Relaxed structures from a DFT study of W on Hf's site in HfS2 (P-3m1)

They can include metastable forms and reference structures, such as a clean host or a free molecule. Learned potentials proposed many of the starting structures, and made any amorphous part.

A periodic cell (Hf35S72W, charge +2), relaxed in r2SCAN+rVV10 with forces of up to 0.20 eV/Å left:
108
Lattice="10.8913 -6.2881 -5.8801 0 12.5762 -5.8801 10.8913 6.2881 5.8801" pbc="T T T"
S 10.873 -2.109 -7.314
S 9.081 1.056 -7.318
S 12.72 1.056 -7.321
S 7.265 4.207 -7.313
S 10.896 4.207 -7.314
S 14.529 4.205 -7.313
S 16.351 7.345 -7.321
S 5.447 7.358 -7.315
S 9.082 7.35 -7.315
S 12.71 7.35 -7.313
S 3.607 10.503 -7.297
S 7.257 10.496 -7.316
S 10.895 10.495 -7.315
S 14.529 10.501 -7.318
S 18.173 10.524 -7.312
Hf 7.251 0.041 -5.891
Hf 10.915 0.036 -5.905
Hf 5.448 3.17 -5.872
Hf 9.083 3.163 -5.883
Hf 12.712 3.163 -5.883
Hf 16.342 3.153 -5.878
Hf 3.637 6.304 -5.89
Hf 7.265 6.303 -5.879
Hf 10.892 6.303 -5.874
Hf 14.519 6.297 -5.882
Hf 5.464 9.445 -5.886
Hf 9.082 9.447 -5.879
Hf 12.705 9.441 -5.884
Hf 16.326 9.421 -5.91
Hf 18.069 12.572 -5.856
Hf 9.07 -3.054 -5.839
Hf 1.854 9.46 -5.811
Hf 3.624 12.564 -5.831
S 10.88 -4.347 -4.516
S 12.698 -1.067 -4.458
S 10.897 2.096 -4.452
S 14.538 8.405 -4.453
S 18.18 8.43 -4.458
S 1.703 11.605 -4.498
S 20.114 11.634 -4.503
S 9.097 -1.046 -4.436
S 7.269 2.098 -4.445
S 14.524 2.101 -4.448
S 5.446 5.259 -4.444
S 9.078 5.251 -4.446
S 12.714 5.251 -4.447
S 16.349 5.261 -4.446
S 3.636 8.407 -4.428
S 7.26 8.402 -4.447
S 10.896 8.401 -4.446
S 5.44 11.538 -4.433
S 9.075 11.542 -4.445
S 12.724 11.544 -4.445
S 16.367 11.535 -4.437
S 20.061 1.012 -1.488
S 1.712 0.985 -1.403
S 5.417 1.046 -1.421
S 9.078 1.062 -1.43
S 12.717 1.062 -1.433
S 16.378 1.055 -1.436
S 3.614 4.182 -1.443
S 7.257 4.202 -1.429
S 10.895 4.201 -1.428
S 14.536 4.2 -1.426
S 18.185 4.178 -1.43
S 5.446 7.346 -1.433
S 16.343 7.348 -1.433
S 9.077 7.353 -1.431
S 12.713 7.353 -1.429
S 7.267 10.501 -1.435
S 10.896 10.506 -1.43
S 14.526 10.497 -1.431
S 9.093 13.668 -1.444
S 12.71 13.678 -1.417
S 10.904 16.921 -1.421
Hf 7.256 0.014 -0.004
Hf 10.878 0.011 0.006
Hf 14.488 0.016 -0.006
Hf 5.454 3.144 0
Hf 1.827 3.17 -0.024
Hf 9.076 3.157 0.003
Hf 12.708 3.162 0.008
Hf 16.334 3.169 0.015
Hf 3.645 6.302 0.005
Hf 7.263 6.299 0.001
Hf 10.891 6.303 -0.008
Hf 14.52 6.304 0.006
Hf 9.083 9.449 0.002
Hf 12.709 9.449 0.002
Hf 7.265 12.569 0.004
Hf 10.917 12.591 0.003
Hf 9.063 15.7 -0.027
S 3.592 2.111 1.427
S 7.253 2.104 1.435
S 10.894 2.111 1.438
S 14.535 2.103 1.434
S 18.19 2.084 1.42
S 5.443 5.243 1.431
S 9.081 5.256 1.44
S 12.709 5.255 1.439
S 16.352 5.251 1.434
S 7.267 8.398 1.435
S 10.894 8.397 1.439
S 14.523 8.399 1.436
S 9.087 11.555 1.43
S 12.714 11.555 1.435
S 10.869 14.725 1.424
W 10.745 6.342 5.735

A periodic cell (Hf17S36W, charge +2), relaxed in HSE06 with forces of up to 0.13 eV/Å left:
54
Lattice="10.8913 0 0 5.4457 9.4321 0 0 0 11.7602" pbc="T T T"
Hf 10.884 6.28 0.036
Hf 5.448 3.144 0.108
W 0.033 0.028 0.285
S 9.05 5.224 1.431
S 12.724 5.231 1.438
S 10.893 8.396 1.444
S 10.889 1.972 1.492
S 3.604 2.081 1.462
S 7.294 2.079 1.455
S 5.446 5.275 1.45
S 7.151 8.442 1.488
S 14.633 8.441 1.455
S 1.808 1.044 4.434
S 9.083 1.044 4.432
S 5.447 1.054 4.444
S 3.634 4.192 4.445
S 7.257 4.191 4.444
S 10.892 4.182 4.426
S 5.445 7.346 4.432
S 9.065 7.342 4.427
S 12.72 7.343 4.426
Hf 10.892 6.291 5.847
Hf 3.633 0.002 5.875
Hf 7.26 0 5.876
Hf 10.889 -0.001 5.891
Hf 1.816 3.146 5.877
Hf 5.446 3.145 5.885
Hf 9.075 3.144 5.873
Hf 3.631 6.288 5.876
Hf 7.259 6.288 5.876
S 3.623 2.092 7.317
S 7.268 2.092 7.316
S 10.891 2.097 7.314
S 5.445 5.249 7.318
S 9.085 5.245 7.298
S 12.699 5.246 7.3
S 7.263 8.386 7.314
S 10.892 8.377 7.3
S 14.52 8.385 7.315
S 5.439 1.077 10.343
S 3.653 4.165 10.337
S 7.237 4.175 10.332
S 1.656 0.953 10.443
S 9.235 0.959 10.442
S 10.9 4.159 10.363
S 12.723 7.35 10.364
S 9.056 7.359 10.366
S 5.45 7.513 10.436
Hf 7.243 0.021 11.748
Hf 9.043 3.15 11.726
Hf 1.855 3.165 11.744
Hf 3.644 6.263 11.734
Hf 7.246 6.26 11.725
Hf 3.67 0.022 11.752

A periodic cell (Hf17S36W, charge +1, net moment 1 μB), relaxed in HSE06 with forces of up to 0.11 eV/Å left:
54
Lattice="10.8913 0 0 5.4457 9.4321 0 0 0 11.7602" pbc="T T T"
Hf 5.444 3.13 0.045
Hf 3.65 6.315 0.036
Hf 7.249 6.31 0.035
Hf 10.892 6.293 0.024
Hf 9.071 9.419 0.022
Hf 12.725 9.424 0.012
W 10.918 0.096 0.115
S 10.893 1.961 1.448
S 3.601 2.095 1.435
S 7.301 2.091 1.434
S 9.075 5.208 1.432
S 12.706 5.206 1.436
S 10.898 8.379 1.447
S 14.601 8.42 1.434
S 5.448 5.247 1.453
S 7.186 8.43 1.453
S 10.891 4.188 4.448
S 12.712 7.337 4.449
S 1.811 1.045 4.452
S 9.076 1.046 4.453
S 5.446 1.053 4.458
S 3.633 4.193 4.461
S 7.255 4.191 4.46
S 5.445 7.334 4.461
S 9.068 7.337 4.452
Hf 3.632 0 5.887
Hf 1.815 3.146 5.889
Hf 5.444 3.144 5.899
Hf 9.074 3.146 5.888
Hf 7.258 6.286 5.895
Hf 10.892 6.29 5.876
Hf 14.52 6.288 5.893
Hf 5.443 9.429 5.894
Hf 12.703 9.428 5.889
S 3.624 2.091 7.326
S 7.264 2.09 7.325
S 10.89 2.096 7.319
S 5.442 5.243 7.332
S 9.083 5.241 7.319
S 12.699 5.24 7.319
S 7.262 8.386 7.325
S 10.889 8.379 7.318
S 14.518 8.385 7.327
S 3.652 4.189 10.331
S 7.246 4.205 10.332
S 10.897 4.18 10.339
S 1.714 0.975 10.379
S 5.446 1.048 10.363
S 9.185 0.99 10.378
S 9.06 7.334 10.357
S 12.727 7.33 10.355
S 5.447 7.476 10.418
Hf 1.858 3.181 11.706
Hf 9.032 3.162 11.7

A periodic cell (Hf17S36W, net moment 2 μB), relaxed in HSE06 with forces of up to 0.10 eV/Å left:
54
Lattice="10.8913 0 0 5.4457 9.4321 0 0 0 11.7602" pbc="T T T"
W 0.005 0.002 0.002
Hf 9.085 3.141 -0.001
Hf 7.261 6.294 -0.001
Hf 10.91 6.299 0.011
Hf 14.538 6.323 0.038
Hf 12.749 9.426 0.037
S 10.893 2.006 1.405
S 3.616 2.085 1.418
S 7.276 2.103 1.434
S 5.46 5.244 1.433
S 9.077 5.238 1.43
S 12.706 5.223 1.42
S 7.186 8.426 1.404
S 10.879 8.39 1.42
S 14.578 8.415 1.448
S 1.815 1.047 4.444
S 9.075 1.047 4.448
S 7.26 4.19 4.45
S 10.892 4.189 4.444
S 5.446 7.337 4.449
S 9.073 7.337 4.445
S 12.713 7.339 4.447
S 5.45 1.053 4.45
S 3.635 4.192 4.451
Hf -0.001 0 5.879
Hf 3.633 0.002 5.878
Hf 7.262 0 5.882
Hf 1.817 3.144 5.878
Hf 5.447 3.145 5.888
Hf 9.077 3.142 5.879
Hf 3.633 6.288 5.882
Hf 7.259 6.287 5.88
Hf 10.894 6.289 5.872
S 3.629 2.095 7.314
S 7.263 2.095 7.317
S 10.894 2.096 7.31
S 5.446 5.242 7.319
S 9.079 5.241 7.307
S 12.706 5.24 7.308
S 7.263 8.385 7.308
S 10.891 8.382 7.309
S 14.523 8.384 7.316
S 1.767 1.018 10.314
S 5.467 1.042 10.34
S 3.64 4.21 10.341
S 7.269 4.194 10.33
S 10.886 4.19 10.325
S 9.072 7.33 10.325
S 12.729 7.347 10.341
S 9.161 1.006 10.357
S 5.453 7.426 10.357
Hf 3.598 0.005 11.723
Hf 1.806 3.11 11.722
Hf 5.437 3.133 11.75

A periodic cell (Hf17S36W, charge -1, net moment 3 μB), relaxed in HSE06:
54
Lattice="10.8913 0 0 5.4457 9.4321 0 0 0 11.7602" pbc="T T T"
W 0.004 0.001 0
Hf 7.329 0.005 -0.001
Hf 1.784 3.091 0
Hf 9.11 3.093 -0.001
Hf 3.669 6.342 0
Hf 7.236 6.34 0
Hf 10.898 6.291 0.035
Hf 9.017 9.428 0
S 3.629 2.093 1.428
S 7.269 2.096 1.432
S 10.892 2.05 1.441
S 5.451 5.243 1.431
S 9.073 5.235 1.416
S 12.72 5.235 1.416
S 7.222 8.406 1.441
S 10.896 8.397 1.417
S 14.569 8.41 1.44
S 5.449 1.049 4.447
S 9.075 1.044 4.449
S 5.446 7.339 4.449
S 9.076 7.339 4.447
S 12.712 7.34 4.445
S 1.819 1.046 4.451
S 3.634 4.192 4.453
S 7.261 4.191 4.454
S 10.893 4.193 4.452
Hf 0 0.001 5.88
Hf 3.636 0.002 5.88
Hf 7.26 0 5.88
Hf 1.819 3.14 5.881
Hf 5.446 3.139 5.885
Hf 9.077 3.137 5.881
Hf 3.632 6.291 5.879
Hf 7.26 6.292 5.879
Hf 10.896 6.295 5.875
S 3.631 2.094 7.316
S 7.262 2.093 7.315
S 10.895 2.095 7.311
S 5.446 5.238 7.311
S 9.079 5.24 7.304
S 12.707 5.24 7.307
S 7.265 8.388 7.308
S 10.893 8.385 7.313
S 14.52 8.386 7.309
S 1.776 1.023 10.321
S 5.449 1.035 10.343
S 9.123 1.027 10.319
S 3.625 4.198 10.345
S 7.272 4.198 10.345
S 10.894 4.19 10.328
S 9.077 7.337 10.328
S 12.715 7.339 10.332
S 5.453 7.383 10.32
Hf 5.448 3.14 11.724

A periodic cell (Hf17S36W, charge -2), relaxed in HSE06 with forces of up to 0.24 eV/Å left:
54
Lattice="10.8913 0 0 5.4457 9.4321 0 0 0 11.7602" pbc="T T T"
Hf 7.388 0.036 0.048
W 0.075 0.054 0.019
Hf 9.09 3.151 0.006
Hf 7.262 6.321 0.011
Hf 10.956 6.348 0.055
Hf 3.709 6.411 0.055
S 3.581 2.089 1.437
S 7.263 2.137 1.449
S 12.723 5.238 1.41
S 9.092 5.264 1.437
S 10.882 8.428 1.413
S 10.848 2.038 1.459
S 5.462 5.248 1.45
S 7.179 8.392 1.466
S 14.597 8.447 1.5
S 1.816 1.044 4.447
S 10.888 4.191 4.446
S 9.073 7.336 4.44
S 9.076 1.047 4.451
S 5.448 1.052 4.453
S 3.637 4.193 4.458
S 7.257 4.192 4.453
S 5.448 7.334 4.455
S 12.712 7.34 4.45
Hf 7.26 0.002 5.884
Hf 1.812 3.14 5.881
Hf 5.447 3.141 5.9
Hf 9.071 3.141 5.885
Hf 3.634 6.291 5.888
Hf 7.264 6.293 5.889
Hf 10.887 6.294 5.873
Hf 5.446 9.431 5.887
Hf 9.075 9.429 5.884
S 3.623 2.089 7.32
S 7.261 2.094 7.329
S 10.889 2.098 7.316
S 5.448 5.242 7.327
S 9.079 5.242 7.319
S 12.698 5.24 7.312
S 7.263 8.386 7.323
S 10.887 8.382 7.319
S 14.518 8.386 7.323
S 1.794 1.055 10.221
S 9.188 1.062 10.345
S 7.256 4.208 10.344
S 10.88 4.221 10.325
S 9.075 7.339 10.325
S 12.764 7.386 10.344
S 5.496 7.458 10.345
S 5.46 1.043 10.362
S 3.619 4.237 10.364
Hf 3.469 0.008 11.73
Hf 12.624 3.035 11.724
Hf 5.379 3.121 11.717

A periodic cell (Hf17S36W, charge -2, net moment 2 μB), relaxed in HSE06:
54
Lattice="10.8913 0 0 5.4457 9.4321 0 0 0 11.7602" pbc="T T T"
W 0.015 0.025 0.005
Hf 3.556 0.009 0.008
Hf 7.338 0.031 0.01
Hf 9.105 3.119 0.004
Hf 12.662 3.102 0.006
Hf 7.238 6.347 0.006
Hf 10.918 6.319 0.045
Hf 3.684 6.363 0.012
S 3.63 2.115 1.437
S 7.268 2.116 1.44
S 12.726 5.25 1.423
S 5.452 5.258 1.444
S 9.077 5.256 1.421
S 10.896 8.419 1.423
S 14.577 8.43 1.448
S 10.888 2.068 1.454
S 7.22 8.418 1.453
S 1.814 1.066 4.45
S 9.075 1.06 4.446
S 3.626 4.202 4.445
S 10.894 4.2 4.441
S 12.709 7.346 4.445
S 5.448 1.063 4.451
S 7.261 4.2 4.455
S 5.44 7.349 4.452
S 9.08 7.348 4.452
Hf 3.628 0.008 5.888
Hf 7.264 0 5.885
Hf 10.89 0.007 5.888
Hf 5.438 3.149 5.891
Hf 9.083 3.143 5.886
Hf 12.705 3.15 5.888
Hf 7.259 6.293 5.889
Hf 10.898 6.284 5.883
Hf 14.519 6.286 5.888
S 3.625 2.093 7.33
S 7.261 2.092 7.323
S 10.897 2.092 7.328
S 5.444 5.235 7.33
S 9.078 5.232 7.323
S 12.708 5.232 7.331
S 7.26 8.38 7.324
S 10.891 8.373 7.32
S 14.523 8.373 7.324
S 1.779 1.044 10.314
S 9.13 1.05 10.323
S 7.272 4.215 10.35
S 10.896 4.211 10.335
S 5.459 7.405 10.323
S 9.079 7.354 10.339
S 12.721 7.359 10.341
S 5.452 1.054 10.353
S 3.625 4.22 10.353
Hf 5.431 3.152 11.731

A periodic cell (Hf17S36W, charge +2), relaxed in DD-RSH-CAM with forces of up to 0.15 eV/Å left:
54
Lattice="10.8913 0 0 5.4457 9.4321 0 0 0 11.7602" pbc="T T T"
Hf 10.884 6.279 0.036
Hf 5.448 3.144 0.111
W 0.033 0.028 0.286
S 9.05 5.224 1.435
S 12.725 5.231 1.442
S 10.893 8.396 1.448
S 10.89 1.968 1.495
S 3.602 2.08 1.467
S 7.297 2.079 1.459
S 5.446 5.278 1.455
S 7.147 8.444 1.491
S 14.637 8.444 1.459
S 1.808 1.044 4.43
S 9.083 1.045 4.428
S 5.446 1.055 4.439
S 3.633 4.191 4.44
S 7.257 4.191 4.438
S 10.892 4.182 4.42
S 5.446 7.345 4.429
S 9.064 7.342 4.421
S 12.72 7.342 4.421
Hf 10.892 6.29 5.846
Hf 3.633 0.002 5.875
Hf 7.259 0 5.876
Hf 10.889 -0.001 5.892
Hf 5.447 3.146 5.884
Hf 9.075 3.146 5.873
Hf 12.707 3.147 5.877
Hf 3.631 6.288 5.877
Hf 7.26 6.287 5.876
S 3.623 2.092 7.32
S 7.268 2.093 7.32
S 10.891 2.098 7.319
S 5.445 5.249 7.323
S 9.086 5.246 7.304
S 12.698 5.247 7.305
S 7.263 8.385 7.318
S 10.892 8.375 7.305
S 14.519 8.385 7.32
S 5.439 1.077 10.341
S 3.653 4.164 10.335
S 7.237 4.174 10.329
S 1.651 0.95 10.44
S 9.239 0.956 10.439
S 10.9 4.161 10.355
S 12.721 7.348 10.358
S 9.057 7.359 10.359
S 5.45 7.519 10.432
Hf 7.245 0.019 11.747
Hf 9.046 3.149 11.725
Hf 1.852 3.164 11.744
Hf 3.644 6.266 11.733
Hf 7.247 6.263 11.724
Hf 3.668 0.021 11.752

A periodic cell (Hf17S36W, charge +1, net moment 1 μB), relaxed in DD-RSH-CAM with forces of up to 0.10 eV/Å left:
54
Lattice="10.8913 0 0 5.4457 9.4321 0 0 0 11.7602" pbc="T T T"
Hf 5.444 3.13 0.046
Hf 3.651 6.316 0.036
Hf 7.249 6.312 0.035
Hf 10.892 6.293 0.024
Hf 9.071 9.421 0.022
Hf 12.726 9.425 0.012
W 10.917 0.095 0.115
S 10.893 1.957 1.45
S 3.601 2.096 1.44
S 7.301 2.092 1.438
S 9.075 5.206 1.434
S 12.706 5.204 1.439
S 14.602 8.422 1.436
S 5.448 5.248 1.457
S 7.185 8.433 1.456
S 10.898 8.381 1.45
S 1.811 1.045 4.448
S 9.076 1.045 4.449
S 10.891 4.187 4.445
S 9.068 7.337 4.449
S 12.712 7.337 4.445
S 5.446 1.053 4.454
S 3.633 4.192 4.457
S 7.254 4.191 4.457
S 5.444 7.334 4.458
Hf 3.632 0 5.887
Hf 1.816 3.145 5.889
Hf 5.444 3.144 5.899
Hf 9.074 3.145 5.888
Hf 7.258 6.287 5.895
Hf 10.892 6.29 5.876
Hf 14.52 6.289 5.893
Hf 5.443 9.429 5.894
Hf 12.703 9.428 5.888
S 3.624 2.091 7.33
S 7.263 2.091 7.328
S 10.891 2.096 7.323
S 5.442 5.242 7.335
S 9.083 5.241 7.322
S 12.699 5.24 7.322
S 7.262 8.387 7.329
S 10.889 8.38 7.321
S 14.518 8.386 7.33
S 3.652 4.189 10.328
S 7.245 4.205 10.329
S 10.897 4.18 10.335
S 1.71 0.971 10.377
S 5.446 1.048 10.359
S 9.187 0.986 10.375
S 9.06 7.335 10.354
S 12.727 7.331 10.352
S 5.446 7.478 10.416
Hf 1.857 3.179 11.706
Hf 9.033 3.16 11.699

A periodic cell (Hf17S36W, net moment 2 μB), relaxed in DD-RSH-CAM:
54
Lattice="10.8913 0 0 5.4457 9.4321 0 0 0 11.7602" pbc="T T T"
W 0.005 0.002 0.002
Hf 9.086 3.138 -0.001
Hf 7.26 6.297 -0.001
Hf 10.91 6.299 0.012
Hf 14.538 6.323 0.038
Hf 12.749 9.426 0.037
S 10.895 2.005 1.407
S 3.617 2.086 1.421
S 7.275 2.103 1.437
S 5.46 5.243 1.437
S 9.076 5.238 1.432
S 12.706 5.221 1.423
S 7.185 8.428 1.405
S 10.878 8.392 1.424
S 14.579 8.415 1.451
S 1.815 1.047 4.44
S 9.075 1.047 4.445
S 5.45 1.052 4.447
S 3.635 4.193 4.447
S 7.26 4.19 4.447
S 10.892 4.189 4.441
S 5.445 7.337 4.445
S 9.074 7.337 4.442
S 12.713 7.339 4.443
Hf 0 0 5.879
Hf 3.633 0.003 5.878
Hf 7.262 0.001 5.882
Hf 1.817 3.143 5.878
Hf 5.447 3.144 5.888
Hf 9.077 3.141 5.879
Hf 3.633 6.288 5.882
Hf 7.259 6.288 5.88
Hf 10.894 6.289 5.872
S 3.629 2.095 7.318
S 7.263 2.095 7.321
S 10.894 2.096 7.313
S 5.446 5.241 7.322
S 9.08 5.241 7.31
S 12.706 5.239 7.312
S 7.264 8.385 7.312
S 10.891 8.382 7.312
S 14.524 8.385 7.319
S 1.767 1.018 10.311
S 5.468 1.041 10.337
S 3.64 4.211 10.338
S 7.27 4.195 10.327
S 10.886 4.191 10.322
S 9.072 7.33 10.322
S 12.729 7.347 10.338
S 9.161 1.004 10.355
S 5.451 7.428 10.355
Hf 3.598 0.006 11.722
Hf 1.807 3.11 11.721
Hf 5.437 3.134 11.75

A periodic cell (Hf17S36W, charge -1, net moment 3 μB), relaxed in DD-RSH-CAM:
54
Lattice="10.8913 0 0 5.4457 9.4321 0 0 0 11.7602" pbc="T T T"
W 0.004 0 0
Hf 7.329 0.004 -0.001
Hf 1.784 3.09 -0.001
Hf 9.109 3.094 -0.001
Hf 3.669 6.343 0
Hf 7.236 6.339 0
Hf 10.899 6.292 0.036
Hf 9.016 9.429 0
S 3.63 2.094 1.432
S 7.268 2.096 1.434
S 10.892 2.052 1.442
S 5.451 5.242 1.433
S 9.073 5.235 1.42
S 12.722 5.234 1.419
S 7.224 8.404 1.442
S 10.896 8.399 1.42
S 14.568 8.409 1.442
S 1.819 1.046 4.447
S 5.448 1.049 4.444
S 9.075 1.045 4.445
S 3.634 4.192 4.449
S 10.893 4.192 4.448
S 5.446 7.338 4.446
S 9.077 7.339 4.444
S 12.711 7.34 4.442
S 7.261 4.191 4.451
Hf 0.001 0.001 5.88
Hf 3.635 0.002 5.88
Hf 7.261 0 5.88
Hf 1.819 3.141 5.881
Hf 5.446 3.14 5.885
Hf 9.077 3.138 5.881
Hf 3.632 6.291 5.879
Hf 7.26 6.292 5.879
Hf 10.896 6.294 5.875
S 3.631 2.094 7.319
S 7.262 2.093 7.317
S 10.895 2.095 7.314
S 5.446 5.239 7.314
S 9.079 5.24 7.308
S 12.707 5.24 7.311
S 7.265 8.387 7.312
S 10.893 8.385 7.316
S 14.521 8.386 7.313
S 1.777 1.024 10.318
S 5.449 1.033 10.339
S 9.122 1.029 10.318
S 3.624 4.199 10.341
S 7.272 4.198 10.34
S 10.894 4.191 10.326
S 9.078 7.337 10.326
S 12.714 7.339 10.328
S 5.454 7.381 10.318
Hf 5.447 3.14 11.724

A periodic cell (Hf17S36W, charge -2), relaxed in DD-RSH-CAM with forces of up to 0.20 eV/Å left:
54
Lattice="10.8913 0 0 5.4457 9.4321 0 0 0 11.7602" pbc="T T T"
Hf 7.388 0.036 0.049
W 0.069 0.052 0.019
Hf 9.089 3.151 0.005
Hf 7.262 6.321 0.011
Hf 10.955 6.348 0.055
Hf 3.708 6.41 0.056
S 3.582 2.09 1.438
S 12.723 5.238 1.415
S 9.092 5.264 1.439
S 10.882 8.428 1.416
S 10.85 2.035 1.458
S 7.264 2.137 1.451
S 5.463 5.248 1.452
S 7.177 8.394 1.464
S 14.597 8.447 1.504
S 1.816 1.044 4.444
S 9.076 1.046 4.448
S 10.887 4.191 4.443
S 9.073 7.336 4.437
S 12.712 7.339 4.448
S 5.448 1.052 4.45
S 3.638 4.192 4.456
S 7.257 4.192 4.45
S 5.448 7.334 4.452
Hf 7.26 0.002 5.884
Hf 1.812 3.14 5.881
Hf 5.447 3.141 5.9
Hf 9.071 3.141 5.885
Hf 3.634 6.291 5.889
Hf 7.264 6.293 5.888
Hf 10.886 6.293 5.872
Hf 5.446 9.431 5.887
Hf 9.074 9.428 5.884
S 3.623 2.089 7.322
S 7.261 2.094 7.332
S 10.889 2.098 7.319
S 5.448 5.243 7.329
S 9.079 5.242 7.322
S 12.697 5.24 7.314
S 7.263 8.386 7.326
S 10.887 8.382 7.321
S 14.518 8.386 7.326
S 1.79 1.054 10.225
S 9.188 1.061 10.342
S 7.256 4.209 10.341
S 10.881 4.222 10.323
S 9.075 7.339 10.323
S 12.764 7.385 10.343
S 5.495 7.458 10.344
S 5.461 1.044 10.359
S 3.62 4.238 10.361
Hf 3.473 0.009 11.73
Hf 12.627 3.04 11.724
Hf 5.382 3.122 11.718

A periodic cell (Hf17S36W, charge -2, net moment 2 μB), relaxed in DD-RSH-CAM:
54
Lattice="10.8913 0 0 5.4457 9.4321 0 0 0 11.7602" pbc="T T T"
Hf 3.569 0.01 0.007
Hf 7.331 0.026 0.008
W 10.901 0.021 0.007
Hf 9.103 3.123 0.006
Hf 12.671 3.11 0.006
Hf 7.245 6.345 0.006
Hf 10.911 6.317 0.043
Hf 3.676 6.36 0.01
S 3.625 2.108 1.439
S 7.269 2.115 1.438
S 10.89 2.073 1.446
S 5.454 5.26 1.438
S 9.08 5.256 1.43
S 12.72 5.253 1.43
S 7.225 8.417 1.447
S 10.897 8.415 1.431
S 14.57 8.428 1.448
S 1.817 1.058 4.447
S 5.445 1.06 4.445
S 9.076 1.06 4.447
S 3.633 4.204 4.449
S 7.26 4.205 4.444
S 10.89 4.204 4.445
S 5.448 7.347 4.445
S 9.074 7.349 4.44
S 12.706 7.349 4.443
Hf 0.001 0.001 5.888
Hf 3.631 0.001 5.887
Hf 7.26 0.003 5.888
Hf 1.815 3.145 5.887
Hf 5.448 3.146 5.891
Hf 9.074 3.147 5.888
Hf 7.262 6.292 5.887
Hf 10.889 6.295 5.883
Hf 14.523 6.295 5.887
S 3.632 2.088 7.331
S 7.263 2.089 7.334
S 10.89 2.089 7.328
S 5.447 5.236 7.33
S 9.077 5.236 7.329
S 12.705 5.236 7.325
S 7.263 8.378 7.33
S 10.892 8.378 7.331
S 14.521 8.38 7.33
S 1.783 1.045 10.323
S 5.452 1.053 10.344
S 9.125 1.051 10.328
S 3.627 4.22 10.346
S 7.267 4.212 10.346
S 10.896 4.21 10.335
S 5.46 7.399 10.329
S 9.079 7.355 10.334
S 12.721 7.359 10.336
Hf 5.432 3.15 11.731
